First-principles data

Crystal  Symmetry  Case  Functional  Result  experiment
Y2Sc4Au3C3  C2/c  -  r2SCAN  net spin moment (with spin-orbit coupling) 1.37 μB per formula unit  -
orthorhombic La$_3$Cu$_2$Si$_3$  Cmcm, orthorhombic  -  r2SCAN  colour CIELAB (L*) 74; colour CIELAB (a*) 2; colour CIELAB (b*) 4; colour CIELAB (C*) 5  -
LaPt  Pnma  -  r2SCAN  interband ε2 (0.5 eV) 62; interband ε2 (0.75 eV) 49; interband ε2 (1 eV) 28; interband ε2 (1.25 eV) 17; interband ε2 (1.5 eV) 13; interband ε2 (2 eV) 12  -
KSb2F7  P21/c  -  r2SCAN+rVV10  bulk modulus 28 GPa  -
triclinic C$_{14}$H$_{15}$NO$_5$  P1, triclinic  -  r2SCAN+rVV10  mean Bader basin volume (C) 8.8 Å³; mean Bader basin volume (H) 5.4 Å³; mean Bader basin volume (O) 16.7 Å³; mean Bader basin volume (N) 10.1 Å³  -
orthorhombic LiCaBi  Pnma, orthorhombic  -  r2SCAN+rVV10  bulk modulus 35 GPa  -
Y4Ru3In  P4/mmm  99Ru Mössbauer spectrum  r2SCAN  mean isomer shift against Ru metal -0.17 mm/s  -
rhombohedral Cs$_2$PbV$_2$O$_7$  R$\bar{3}$m, rhombohedral  -  r2SCAN  electron density of states mass 5.6 m_e; effective density of conduction states at 300 K 3.3e+20 per cm³; distance to the next conduction band 0.09 eV; hole mass 12 m_e; hole density of states mass 15 m_e; effective density of valence states at 300 K 1.4e+21 per cm³  -
monoclinic Ac$_5$Pd$_2$O$_{12}$  C2/m, monoclinic  -  HSE06  theoretical least direct gap 0.25 eV  -
BaIrInSn  R3m  -  r2SCAN  states at the Fermi level 0.57 per eV per atom  -
hexagonal Nb$_4$GaGeC$_2$  P$\bar{6}$m2, hexagonal  -  r2SCAN  wavelength (dip in reflectance) 520 nm; reflectance (dip in reflectance) 46 %  -
tetragonal Fe$_5$Rh$_4$Pt  P4/mmm, tetragonal  -  r2SCAN  bulk modulus 211 GPa  -
monoclinic Mg$_2$Pd$_3$As$_2$  C2/m, monoclinic  -  r2SCAN  mean Bader basin volume (Mg) 6.1 Å³; mean Bader basin volume (Pd) 20.6 Å³; mean Bader basin volume (As) 22.4 Å³  -
rhombohedral Na$_2$BaAg$_2$Sb$_2$  R$\bar{3}$m, rhombohedral  -  r2SCAN+rVV10  field gradient Vzz (Na) -0.198 ×10²¹ V/m²; field gradient's asymmetry (Na) 0.00; quadrupole coupling size (Na) 0.498 MHz; highest NQR line (Na) 0.249 MHz; field gradient Vzz (Ba) 0.112 ×10²¹ V/m²; field gradient's asymmetry (Ba) 0.00  -
orthorhombic CsRhUS$_3$  Cmcm, orthorhombic  -  r2SCAN+rVV10  states at Fermi level with spin-orbit coupling 0.38 per eV per atom  -
tetragonal KBa$_4$Sb$_3$O  I4/mcm, tetragonal  -  r2SCAN + spin-orbit coupling  valence spin splitting 0.00 meV; valence spin splitting coefficient α 0.00 eV Å; conduction spin splitting 0.00 meV; conduction spin splitting coefficient α 0.00 eV Å  -
orthorhombic Ba$_2$ZnAs$_2$  Cmc2$_1$, orthorhombic  -  r2SCAN+rVV10  hole mass (along a) 0.16 m_e; hole mass (along b) 0.84 m_e; hole mass (along c) 1.0 m_e  -
monoclinic La$_5$Rh$_2$Au$_5$  C2/m, monoclinic  -  r2SCAN  electrons per atom (filled shells, La 5d) 2.1; band centre from the Fermi level (filled shells, La 5d) -2.53 eV; electrons per atom (filled shells, La 4f) 0.2; band centre from the Fermi level (filled shells, La 4f) -2.26 eV; electrons per atom (filled shells, Rh 4d) 8.4; band centre from the Fermi level (filled shells, Rh 4d) -2.11 eV  -
orthorhombic Ca$_3$Sb$_2$  Pnma, orthorhombic  -  r2SCAN+rVV10  mean Bader basin volume (Ca) 16.1 Å³; mean Bader basin volume (Sb) 55.3 Å³  -
trigonal Al$_2$O$_3$  P$\bar{3}$1c, trigonal  -  r2SCAN  volume 8.9 Å³ per atom  Al2O3 (R-3c): volume = 8.48 Å³/atom (diffraction)
triclinic C$_{14}$H$_{11}$NO$_3$S  P$\bar{1}$, triclinic  -  r2SCAN+rVV10  hole mass (at 5° from b) 6.1 m_e; hole mass (at 11° from the normal to the ab plane) 29 m_e  -
rhombohedral Cr$_2$RhN  R3m, rhombohedral  -  r2SCAN  field gradient Vzz (Rh) -1.38 ×10²¹ V/m²; field gradient's asymmetry (Rh) 0.23; field gradient Vzz (N) 0.34 ×10²¹ V/m²; field gradient's asymmetry (N) 0.93; quadrupole coupling size (N) 0.167 MHz; highest NQR line (N) 0.164 MHz  -
CsAg3TiSe4  P-43m  -  r2SCAN+rVV10 shifted to the HSE06 gap  direct absorption at 589 nm 0.00 per μm; efficiency of an ideal solar cell 0.5 μm thick by direct absorption 3.6 %  -
Ti2SbS6  C2/m  -  r2SCAN+rVV10  absorption of a small sphere in water (400 to 700 nm) 12 μm²/μm³; absorption of a small sphere in water (700 to 1350 nm) 5.3 μm²/μm³  -
tetragonal In$_2$AlSb$_3$  I$\bar{4}$m2, tetragonal  -  r2SCAN+rVV10  gap slope with pressure 134 meV/GPa; theoretical gap slope with log volume -6.65 eV; theoretical least direct gap slope with log volume -6.65 eV; hydrostatic bulk modulus 49.8 GPa  -
cubic Mn$_3$B$_7$O$_{13}$Cl  F$\bar{4}$3c, cubic  -  HSE06  theoretical least direct gap 5.43 eV  -
tetragonal ScTiP  P4/nmm, tetragonal  -  r2SCAN  interband ε2 (0.5 eV) 36; interband ε2 (0.75 eV) 24; interband ε2 (1 eV) 26; interband ε2 (1.25 eV) 24; interband ε2 (1.5 eV) 20; interband ε2 (2 eV) 13  -
triclinic RbCdGeAs$_2$  P$\bar{1}$, triclinic  -  r2SCAN+rVV10  elastic constant (C44) 22.7 GPa; elastic constant (C55) 15.4 GPa; elastic constant (C66) 19.2 GPa; elastic constant (C14) -0.4 GPa; elastic constant (C15) 2.7 GPa; elastic constant (C16) -1.5 GPa  -
LaSc4Au5  P4/mmm  -  r2SCAN  bulk modulus 106 GPa  -
CuHgSeBr  Pmma  -  r2SCAN+rVV10  mean electron effective mass 0.35 electron masses  -
tetragonal La$_2$Zn$_4$Ga$_3$Ge  P$\bar{4}$m2, tetragonal  -  r2SCAN  unscreened plasma energy of free electrons 3.99 eV; least unscreened plasma energy over polarisations 3.32 eV; lowest plasmon 13.35 eV; sunlight absorbed by an opaque piece 38 %; daylight through a 10 nm film 18 %; width of hyperbolic range 0.00 eV  -
orthorhombic Cu$_2$GeSeS$_2$  Imm2, orthorhombic  -  r2SCAN  mean Bader basin volume (Cu) 14.0 Å³; mean Bader basin volume (Ge) 14.9 Å³; mean Bader basin volume (Se) 26.9 Å³; mean Bader basin volume (S) 23.1 Å³  -